{"compound": "Co2TaTiSi2", "space_group": "P21/m", "method": "GGA-PBE", "volume [Å³ per atom]": 13.2}
{"compound": "TiHfO4", "space_group": "Pmmn", "system": "at 4 GPa", "method": "optB88-vdW", "volume [Å³ per atom]": 10.4}
{"compound": "Sn2W2SSe7", "space_group": "P3m1", "method": "DFT-LDA", "volume [Å³ per atom]": 21.1}
{"compound": "fluorite-type CoSi2", "space_group": "Fm-3m", "system": "-1.5% biaxial strain in the (111) plane", "observed": "unstrained CoSi2 (Fm-3m): volume = 12.87 Å³/atom (diffraction)", "method": "GGA-PBEsol", "volume [Å³ per atom]": 12.3}
{"compound": "Zn2MgO3", "space_group": "Cm", "method": "SevenNet-l3i5+D3(BJ) (machine-learned potential)", "volume [Å³ per atom]": 12.1}
{"compound": "AlMn3Ge", "space_group": "Pm-3m", "system": "at 10 GPa", "method": "GGA-PBE", "volume [Å³ per atom]": 16.4}
{"compound": "α-GaN", "system": "-1.2% biaxial strain in the (11-20) plane", "observed": "unstrained GaN (P63mc): volume = 11.52 Å³/atom (diffraction)", "method": "PET-MAD-S 1.6+D3(BJ) (machine-learned potential)", "volume [Å³ per atom]": 11.1}
{"compound": "Al4SrO7", "space_group": "C2/c", "observed": "volume = 13.03 Å³/atom (diffraction)", "method": "GGA-PBEsol", "volume [Å³ per atom]": 13.1}
{"compound": "PdPtIr2Si4", "space_group": "Pm", "system": "+1.6% biaxial strain in the (001) plane", "method": "GGA-PBEsol", "volume [Å³ per atom]": 14.7}
{"compound": "Ge9C", "space_group": "Cm", "method": "GFN1-xTB (tight binding)", "volume [Å³ per atom]": 21.7}
{"compound": "Na6SiS", "space_group": "P-6m2", "method": "GGA-PBEsol", "volume [Å³ per atom]": 25.0}
{"compound": "Mo4SSe6Te", "space_group": "Pm", "system": "+3% uniaxial strain along [010]", "method": "SevenNet-l3i5+D3(BJ) (machine-learned potential)", "volume [Å³ per atom]": 20.4}
{"compound": "Ga7Cs", "space_group": "R-3m", "observed": "volume = 22.97 Å³/atom (diffraction)", "method": "GGA-PBEsol", "volume [Å³ per atom]": 22.6}
{"compound": "ScPb2NbO6", "space_group": "P4/mmm", "method": "GGA-PBEsol", "volume [Å³ per atom]": 13.3}
{"compound": "Nb2Se5", "space_group": "I4/mmm", "system": "at 2 GPa", "method": "GGA-PBEsol", "volume [Å³ per atom]": 37.1}
{"compound": "Ti3NbSi2Ge2", "space_group": "Pmmm", "system": "at 7.5 GPa", "method": "PET-OMat-S (machine-learned potential)", "volume [Å³ per atom]": 14.9}
{"compound": "SnY2MgS6", "space_group": "P-6m2", "method": "GGA-PBE", "volume [Å³ per atom]": 24.6}
{"compound": "AgLiH2O2", "space_group": "Pm", "system": "at 16 GPa", "method": "RPBE", "volume [Å³ per atom]": 8.7}
{"compound": "ZnCd4Te5", "space_group": "Cm", "system": "-1% biaxial strain in the (001) plane", "method": "Stillinger-Weber (force field)", "volume [Å³ per atom]": 32.4}
{"compound": "FeAl", "space_group": "Pm-3m", "observed": "volume = 12.32 Å³/atom (diffraction)", "method": "r2SCAN meta-GGA", "volume [Å³ per atom]": 11.6}
{"compound": "NbTi2N3", "space_group": "Immm", "method": "GGA-PBEsol", "volume [Å³ per atom]": 9.7}
{"compound": "TaNbC2", "space_group": "P-6m2", "method": "GGA-PBE", "volume [Å³ per atom]": 13.2}
{"compound": "Zn5SSe2Te2", "space_group": "R3m", "system": "+2.4% uniaxial strain along [11-20]", "method": "GGA-PBE", "volume [Å³ per atom]": 25.5}
{"compound": "RePbSe4", "space_group": "P3m1", "system": "at 0.5 GPa", "method": "rev-vdW-DF2", "volume [Å³ per atom]": 23.4}
{"compound": "AlB2-type HfB2", "space_group": "P6/mmm", "system": "+0.8% uniaxial strain along [0001]", "observed": "unstrained HfB2 (P6/mmm): volume = 9.90 Å³/atom (diffraction)", "method": "SCAN", "volume [Å³ per atom]": 9.8}
{"compound": "InCsO2", "space_group": "P63/mmc", "system": "at 4 GPa", "method": "MACE-MPA-0+D3(BJ) (machine-learned potential)", "volume [Å³ per atom]": 16.6}
{"compound": "InAlSb2", "space_group": "Cm", "system": "+1% uniaxial strain along [010]", "method": "MACE-MPA-0 (machine-learned potential)", "volume [Å³ per atom]": 26.3}
{"compound": "NbVO4", "space_group": "P-4m2", "method": "GGA-PBEsol", "volume [Å³ per atom]": 9.8}
{"compound": "Sn6Mn6Y", "space_group": "P6/mmm", "method": "GGA-PBE", "volume [Å³ per atom]": 17.8}
{"compound": "AlInTi4C2", "space_group": "P-6m2", "method": "GGA-PBEsol", "volume [Å³ per atom]": 14.2}
{"compound": "VNbHf2N4", "space_group": "C2/m", "system": "-0.8% uniaxial strain along [010]", "method": "GGA-PBEsol", "volume [Å³ per atom]": 10.5}
{"compound": "TaYO4", "space_group": "P-4m2", "observed": "TaYO4 (P2/c): volume = 12.25 Å³/atom (diffraction)", "method": "SevenNet-l3i5 (machine-learned potential)", "volume [Å³ per atom]": 11.6}